Computed values

## GaInN2 [P-4m2, no. 115], biaxially strained by -0.5% in the ordered crystal's own (001) plane
PBEsol0 results
calculated width of the largest electronic gap close to E_F: 2.029 eV
calculated ε(lowest unoccupied) − ε(highest occupied): 2.029 eV
experiment: In0.5Ga0.5N (alloy, wurtzite, P63mc): band gap 1.75 eV (film, 295 K, optical absorption)